DFT results

crystal  symmetry  case  theory  volume [Å³ per atom]  expt.
CsOs<sub>2</sub>O<sub>6</sub>  Fd-3m  -  DFT-r2SCAN  14.5  -
MoHg<sub>6</sub>  Fm-3m  -  MACE-MPA-0 (machine-learned potential)  23.2  -
spinel CdAl<sub>2</sub>O<sub>4</sub>  -  -  DFT-PBE  10.9  -
AlB<sub>2</sub>N<sub>3</sub>  Amm2  at 3 GPa  PBE+D3(BJ)  10.0  -
LaNiZn  P-62m  -  PET-OMat-S (machine-learned potential)  20.0  -
BaSr2VAs3  Cmce  -  DFT-PBE  30.5  -
SnSi5Ge6  Pmm2  -  DFT-PBEsol  22.3  -
ZnS  P4<sub>2</sub>/mnm  -  DFT-PBEsol  20.3  ZnS (P63mc): volume = 19.81 Å³/atom (diffraction)
MnFePtCo  Pmmm  -0.5% biaxial strain parallel to (100)  PET-OMat-S (machine-learned potential)  11.5  -
AuVO2  R-3m  -  PET-OMAD-S (machine-learned potential)  13.2  -
TiTaVSi<sub>6</sub>  P2  -1% biaxial strain parallel to (001)  AM05  13.2  -
ordered GaSb<sub>0.25</sub>P<sub>0.75</sub>  P-43m  -  PET-OMAD-S (machine-learned potential)  22.0  -
CaCo<sub>2</sub>O<sub>4</sub>  Cmcm  -  DFT-PBEsol  9.4  -
HfWO<sub>5</sub>  Pmn2<sub>1</sub>  at 8 GPa  TPSS  13.9  -
cubic HfO<sub>2</sub>  Fm-3m  at 4 GPa  SevenNet-0 (machine-learned potential)  10.7  HfO2 (Fm-3m) at ambient pressure: volume = 11.15 Å³/atom (diffraction)
MoVSe4  P-6m2  -  rev-vdW-DF2  20.3  -
Sb2V2P3Cl3  Pmm2  at 0.5 GPa  AM05  21.7  -
half-Heusler DyPtBi  -  -1.5% biaxial strain parallel to (001)  DFT-PBE  25.6  -
Hf3CrC2N2  P4mm  -  MACE-MPA-0 (machine-learned potential)  11.5  -
SnMoS<sub>3</sub>Se  P3m1  at 3 GPa  rVV10  20.6  -
Pb<sub>3</sub>Se<sub>2</sub>Te  C2/m  +2% biaxial strain parallel to (001)  DFT-PBE  32.4  -
Ta<sub>2</sub>O<sub>5</sub>  Pbam  -1% biaxial strain parallel to (001)  DFT-PBEsol  17.0  unstrained Ta2O5 (Pmmm): volume = 12.73 Å³/atom (diffraction)
L12 Fe3Pt  Pm-3m  -  DFT-PBE  13.0  volume = 12.97 Å³/atom (diffraction)
P<sub>2</sub>O<sub>2</sub>S  I4/mmm  -  MACE-MPA-0 (machine-learned potential)  13.0  -
Ta<sub>3</sub>Sb<sub>2</sub>  R-3m  -  MACE-MPA-0 (machine-learned potential)  20.6  -
LiCuO<sub>2</sub>  C2/m  at 10 GPa  DFT-PBEsol  8.4  -
Ti<sub>4</sub>Ge<sub>3</sub>C  P-43m  -  PET-MAD-S 1.6 (machine-learned potential)  21.0  -
tetragonal Mo<sub>2</sub>N  -  -  MACE-MPA-0 (machine-learned potential)  12.3  volume = 11.76 Å³/atom (diffraction)
TaWMo<sub>2</sub>P<sub>4</sub>  Pmm2  -  DFT-r2SCAN  14.8  -
YAgMn<sub>3</sub>O<sub>8</sub>  P3m1  -  PBE+U  12.1  -
In<sub>4</sub>AlGa<sub>3</sub>N<sub>7</sub>P  Pm  +3% biaxial strain parallel to (001)  GFN1-xTB (tight binding)  16.4  -
ZrCuPb<sub>2</sub>  P4/nmm  -  MACE-MPA-0 (machine-learned potential)  21.9  -